Computed values

face-centered cubic palladium by DFT-LDA → cell volume per atom 14.2 Å³ per atom [experiment: volume 14.75 Å³/atom (diffraction)]
δ-TiH2 (Fm-3m) by optB88-vdW → unit-cell parameter a 4.419 Å [experiment: a = 4.432 Å (diffraction)]
La3CuGeSe7 (P63) by hybrid DFT (HSE06) → calculated band gap 2.22 eV [experiment: band gap 2.0 eV (hexagonal, approximate value)]
hexagonal PrNi5 (P6/mmm, No. 191) by r2SCAN+D4 → cell volume per atom 13.7 Å³ per atom [experiment: volume 14.12 Å³/atom (diffraction)]